Simulation summary

Task: estimate the DFT-r2SCAN result for Sc4GaS3 (space group I4/mmm).
Answer: mass per unit volume 3.87 g cm⁻³, energy relative to the most stable decomposition products 22 meV/atom, cohesive energy (E_coh) 5.22 eV atom⁻¹ and density of states at the Fermi level 0.25 per eV per atom

Task: estimate the r²SCAN+U result for triclinic Sr18Ni13O42 (space group No. 1) (remark: the magnetic order is undecided).
Answer: highest magnetic moment on any atom 1.94 μ_B, magnetization 0.05 T and FM stabilisation energy against the most favourable competing order -1 meV per magnetic atom

Task: estimate the Boltzmann equation in r²SCAN+rVV10 result for orthorhombic Na2MgTe2 (space group No. 72).
Answer: mean relative phonon linewidth at 300 K (dispersion-corrected r2SCAN) 12.1 %

Task: estimate the G0W0 with spin-orbit coupling result for monoclinic Ag2HgSnTe3S (space group No. 8).
Answer: calculated electronic band gap 0.29 eV

Task: estimate the DFT-r2SCAN result for the monoclinic Ti5N2 (100) surface (space group No. 15).
Answer: WF 3.89 eV

Q: What does DFT-HSE06 give for CaAl2Si2-type BaMg2As2 (space group No. 164)?
A: The calculated min. direct gap is 2.22 eV and the calculated energy gap including spin-orbit interaction is 1.56 eV.

Task: estimate the DFT-r2SCAN result for orthorhombic La3Ir (space group No. 62).
Answer: mass per unit volume 7.94 g cm⁻³, energy relative to the most stable decomposition products -3 meV/atom, cohesive energy (E_coh) 5.26 eV atom⁻¹ and density of states at the Fermi level 0.98 per eV per atom

Task: estimate the DFT-r2SCAN result for Y2NiGaGe5 (space group Amm2).
Answer: r2SCAN electron-phonon resistivity at 300 K in the lowest-resistivity direction 33.06 micro-ohm cm, r2SCAN electrical resistivity anisotropy ratio (max/min) 5.37, r2SCAN electron-phonon resistivity at 77 K in the Ziman approximation 8.39 micro-ohm cm, r2SCAN phonon-limited TCR at 300 K 0.352 % per K, Drude relaxation time at 300 K (r2SCAN) 6.0 fs and intraband plasma energy at the r2SCAN level 4.25 eV

Task: estimate the G0W0 from r²SCAN result for cubic LiCa3Te4 (space group No. 221).
Answer: G0W0 band narrowing at the Fermi level (r2SCAN starting point) 1 %, G0W0 occupied bandwidth (r2SCAN starting point) 3.52 eV and Fermi-level renormalisation factor Z from single-shot GW on r²SCAN 0.58

Task: estimate the DFT-r2SCAN result for AlTi2O5 (space group Cmcm).
Answer: highest magnetic moment on any atom 0.34 μ_B, magnetization 0.13 T, unsigned degree of spin polarisation at EF 100 % and FM stabilisation energy against the most favourable competing order 5 meV per magnetic atom

Q: What does AMSET without the carriers' screening of phonons (r²SCAN's bands fitted to HSE06's, with spin-orbit coupling) give for monoclinic MgWO4?
A: The Fröhlich scattering fraction for holes in the impurity-free crystal at 900 K is 97 %, the AMSET p-type PF_best/PF_worst at 900 K and the optimal doping for the best axis is 2.1, the p-type PF_max (AMSET, best axis, 900 K) is 3.7 μW/(cm K²), the electrical conductivity σ computed with AMSET for 10¹⁹ cm⁻³ hole doping at 900 K is 0.00 S/cm and the hole drift mobility μ computed using AMSET at a carrier density of 10¹⁹ cm⁻³ and 900 K is 0.0 cm²/Vs.

Q: What does r²SCAN+rVV10 give for MgSn2O5 (space group Cmcm)?
A: The phononic thermal conductivity κph parallel to the crystallographic a axis at 300 K from the BTE at the r2SCAN level is 11.56 W m-1 K-1, the lattice thermal cond. κ_latt ∥ b (T = 300 K, r2SCAN, Boltzmann eq.) is 9.87 W m-1 K-1, the c-axis phonon thermal conductivity κph at T = 300 K (Boltzmann transport equation, r²SCAN meta-GGA) is 11.11 W m-1 K-1, the r2SCAN BTE mean free path Λ50 at 50% thermal conductivity accumulation at 300 K is 88.9 nm, the lattice contribution to the thermal conductivity at 300 K (directional average, single isotope per element, r2SCAN + BTE) is 10.96 W m-1 K-1 and the τ_4ph⁻¹/τ_tot⁻¹ for heat-carrying modes (r2SCAN-BTE, T = 300 K) is 10.9 %.

Task: estimate the DFT-r2SCAN result for orthorhombic ScNiSn (space group No. 62).
Answer: bulk modulus B 109 GPa

Task: estimate the r²SCAN+rVV10 result for the orthorhombic ScGaS3 (010) surface (space group No. 36).
Answer: surface energy 0.14 J/m^2

Q: What does DFT-r2SCAN give for Li3AlMo2O6(AsO4)2 (space group P-1)?
A: The mass per unit volume is 4.16 g cm⁻³, the energy relative to the most stable decomposition products is 2 meV/atom and the cohesive energy (E_coh) is 5.06 eV atom⁻¹.

Task: estimate the r²SCAN+rVV10 result for Ag2ZnGeS4 (space group I-42m).
Answer: phononic thermal conductivity κph parallel to the crystallographic a axis at 300 K from the BTE at the r2SCAN level 1.31 W m-1 K-1, lattice thermal cond. κ_latt ∥ b (T = 300 K, r2SCAN, Boltzmann eq.) 1.31 W m-1 K-1, c-axis phonon thermal conductivity κph at T = 300 K (Boltzmann transport equation, r²SCAN meta-GGA) 0.61 W m-1 K-1, r2SCAN BTE mean free path Λ50 at 50% thermal conductivity accumulation at 300 K 4.9 nm, lattice contribution to the thermal conductivity at 300 K (directional average, single isotope per element, r2SCAN + BTE) 1.09 W m-1 K-1 and τ_4ph⁻¹/τ_tot⁻¹ for heat-carrying modes (r2SCAN-BTE, T = 300 K) 25.1 %

Q: What does DFT-r2SCAN give for monoclinic Ta2Mo2C3 (space group No. 12)?
A: The mass per unit volume is 11.75 g cm⁻³, the energy relative to the most stable decomposition products is 44 meV/atom, the cohesive energy (E_coh) is 7.53 eV atom⁻¹ and the density of states at the Fermi level is 0.39 per eV per atom.

Q: What does DFT-HSE06 give for CsCd4P3 (space group P4/mmm)?
A: The calculated min. direct gap is 1.20 eV.

Task: estimate the r²SCAN+rVV10 result for tetragonal Ca4MgSn3 (space group No. 140).
Answer: bulk modulus B 39 GPa

Task: estimate the DFT-r2SCAN result for hexagonal BaCeN2 (space group No. 194).
Answer: ε∞ (r2SCAN) 9.51

Q: What does r²SCAN+D4 with independent particles and HSE06's gap give for orthorhombic GeTe (space group No. 62) (gap: HSE06, wavelength: 589, thickness: 500)?
A: The polarization-dependent absorption edge shift is 0.09 eV, the abs. coeff. (589 nm) is 24.34 per μm, the photovoltaic efficiency limit for an absorber thickness of 500 nm is 13.6 % and the independent-particle electronic dielectric constant is 16.18.
In the lab, GeTe (R3m) shows an electronic permittivity of 37 (crystalline, degenerate p-type).

Q: What does DFT-r2SCAN give for tetragonal ZnBe3Se4 (space group No. 121)?
A: The mass per unit volume is 4.58 g cm⁻³, the energy relative to the most stable decomposition products is 14 meV/atom and the cohesive energy (E_coh) is 3.78 eV atom⁻¹.

Task: estimate the r²SCAN+D4 result for monoclinic SiTeS (space group No. 14).
Answer: bulk modulus B 13 GPa

Task: estimate the Boltzmann equation in r²SCAN result for orthorhombic GaAl2P3 (space group No. 44) (temperature: 300).
Answer: average lattice thermal conductivity at 300 K (r2SCAN) 45.7 W m-1 K-1, lattice thermal conductivity along the least conductive direction at 300 K (BTE, r2SCAN) 41.02 W m-1 K-1, κL,max/κL,min at 300 K (r2SCAN, BTE) 1.31, mean relative phonon linewidth at 300 K (BTE, r2SCAN) 0.40 % and Wigner coherence term as a fraction of the total lattice thermal conductivity at 300 K (r2SCAN, Boltzmann transport) 0.22 %

Task: estimate the DFT-r2SCAN result for tetragonal RbBa2Bi2O7 (space group No. 139).
Answer: V/N 17.1 Å3/atom

Q: What does phonons at Γ and the response to a field (r²SCAN) give for monoclinic Cu2ZnIn2S5 (space group No. 8)?
A: The AMSET input static dielectric constant ε0 is 11.2 and the polar phonon effective energy ħω_eff is 34 meV.

Q: What does DFT-r2SCAN give for the tetragonal Zr4Ga5 (112) surface (space group No. 139)?
A: The WF is 4.01 eV.

Task: estimate the r²SCAN+rVV10 result for Cu3GeSe4 (space group I-42m).
Answer: spin polarization of the current (negative for minority spin) 0.00 %, rms electron velocity at the Fermi level 3.79 10⁵ m/s, ħω_p (minimum over directions) 3.01 eV, product of bulk resistivity and electron mean free path 22.0 10⁻¹⁶ Ω m², ρ × λ (best axis) 21.4 10⁻¹⁶ Ω m² and (ρλ)_max (worst axis) 23.4 10⁻¹⁶ Ω m²

Task: estimate the DFT-HSE06 result for perovskite CdTiO3 (space group No. 62).
Answer: calculated min. direct gap 3.75 eV, calculated energy gap including spin-orbit interaction 3.75 eV, mass per unit volume 6.35 g cm⁻³ and energy relative to the most stable decomposition products 41 meV/atom
Experimentally, CdTiO3 (Pnma) has a band gap of 2.8 eV (powder, diffuse reflectance) and a density of 6.5 g/cm³ (orthorhombic, 298 K).

Q: What does r²SCAN+U give for orthorhombic CuCrTeO6 (space group No. 34)?
A: The V/N is 10.3 Å3/atom.

Task: estimate the DFT-r2SCAN result for monoclinic Ti4N (space group No. 12).
Answer: E_f -0.86 eV atom⁻¹

Task: estimate the r²SCAN+rVV10 result for tetragonal CuAg7 (space group No. 123).
Answer: net magnetization 0.00 μB/atom